Cr3Si-type Nb3Si, at 2 GPa by PBEsol → theoretical electronic band gap 0.0 eV; vs lab value: Nb3Si (Pm-3n) at ambient pressure: band gap = 0 eV (a metal, no gap)
TaNbAs2 (space group Imm2) by rSCAN → theoretical electronic band gap 0.0 eV
zirconium diselenide (ZrSe2) (space group P63/mmc) by SCAN (remark: doubtful: the gap is so narrow that the bands may be crossed or inverted) → theoretical electronic band gap 0.1 eV; vs lab value: ZrSe2 (P-3m1): band gap = 1.18 eV
SbFeCTe (space group Pmn21), on the lattice of RuFeCTe by PBEsol → theoretical electronic band gap 0.0 eV
zinc chloride (ZnCl2) (space group R-3m) by r²SCAN+D3(BJ)-ATM → theoretical electronic band gap 5.0 eV
Br10 Cd1 Cs6 Zn1 (space group I-42m), +1% biaxial strain in the (001) plane by PBE → theoretical electronic band gap 3.2 eV
Ir1 Re3 (space group I4/mmm), +2% biaxial strain in the (001) plane by MS2 → theoretical electronic band gap 0.0 eV
Mo1 Te4 W1 (space group Pmmn), -0.75% uniaxial strain along [001] by LDA → theoretical electronic band gap 0.8 eV
As1 Bi1 Ga1 In1 (space group P3m1) by HSEsol → theoretical electronic band gap 0.0 eV
NaLiFe2F6 (space group Amm2), no spin by PBEsol0 → theoretical electronic band gap 5.3 eV
Mo1 S5 Se1 W2, atomically thin sheet, +0.5% uniaxial strain along a shortest lattice vector by GLLB-SC → theoretical electronic band gap 2.3 eV
K2 Nb1 O6 Ta1 (space group P4/mmm), +2.4% uniaxial strain along [001] by HSE06 → theoretical electronic band gap 2.7 eV; vs lab value: unstrained KTa0.5Nb0.5O3 (alloy): band gap = 3.6 eV
CoPt2NiAl4 (space group Pm) by MS2 → theoretical electronic band gap 0.0 eV
pyrochlore silver tantalate by HSE06 → theoretical electronic band gap 2.5 eV
As1 In2 P1 (space group P-4m2) by HSE06 → theoretical electronic band gap 0.4 eV
t-hafnium oxide, +1% biaxial strain in the (110) plane by HSE06@PBE → theoretical electronic band gap 6.5 eV; vs lab value: unstrained HfO2 (monoclinic, P21/c): band gap = 6.0 eV (approximate)